DFT results

| Compound | Space group | System | Method | Remark | Highest phonon wavenumber at q = 0 (without LO–TO splitting) [cm⁻¹] | experimental value |
|---|---|---|---|---|---|---|
| NaY$_2$CuS$_4$ | Cmcm | - | PBEsol | without LO-TO splitting | 340 | - |
| RuAl$_2$ | I4/mmm | 15 GPa | TPSS | without LO-TO splitting | 489 | - |
| K2NaAlF6 | Fm-3m | +2% biaxial strain in the (111) plane | PBEsol | without LO-TO splitting | 563 | unstrained K2NaAlF6 (Fm-3m): highest zone-centre phonon 590 cm⁻¹ (infrared band) |
| NiAuSn$_8$ | C222 | - | SevenNet-l3i5 (machine-learned potential) | without LO-TO splitting | 130 | - |
| ZrS$_2$ | - | ultrathin sheet | PBE | without LO-TO splitting | 334 | - |
| GeSi5 | P3m1 | +0.75% biaxial strain in the (0001) plane | GFN1-xTB (tight binding) | without LO-TO splitting | 430 | - |
| rhombohedral K2Sn2O3 | R-3m | - | SevenNet-0 (machine-learned potential) | without LO-TO splitting | 624 | - |
| AlB2-type VB$_2$ | - | - | PBE | without LO-TO splitting | 922 | - |